We ran DFT-PBEsol on Ru$_9$WTa$_2$ (space group P4/mmm, no. 123) (-0.5% equibiaxial strain in (001)) and found that its volume is 14.1 Å³/atom.
We ran DFT (LDA) on hexagonal close-packed Os and found that its volume is 13.7 Å³/atom. When Os (P63/mmc) is measured, the volume is 13.98 Å³/atom (diffraction).
When Ga$_2$FeTe$_4$ (space group P$\bar{4}$2m, no. 111) (pressurized to 1.5 GPa) is calculated with MACE-MPA-0 (machine-learned potential), the volume is 30.0 Å³/atom.
We ran RPBE on ordered Hf$_{0.5}$Zr$_{0.5}$O$_2$ (space group I$\bar{4}$m2, no. 119) and found that its volume is 14.6 Å³/atom.
We ran SevenNet-l3i5+D3(BJ) (machine-learned potential) on ordered In$_{0.5}$Al$_{0.5}$P$_{0.5}$Sb$_{0.5}$ (space group Pmm2, no. 25) (-0.75% equibiaxial strain in (010)) and found that its volume is 26.8 Å³/atom.
We ran DFT-PBEsol on ordered Sn$_{0.5}$Si$_{0.5}$O$_2$ (space group P2$_1$/c, no. 14) and found that its volume is 9.8 Å³/atom.
When 2H-Si$_{0.5}$Ge$_{0.5}$ is calculated with rSCAN, the volume is 21.4 Å³/atom.
We ran DFT-r2SCAN on BiZn$_3$ (space group I4/mmm, no. 139) and found that its volume is 19.7 Å³/atom.